C8H20N6O4S2 (P-1): theory against experiment

Volume
- calculated, r2SCAN+rVV10: 8.81 Å³/atom
- lab: 9.39 Å³/atom (298 K, diffraction)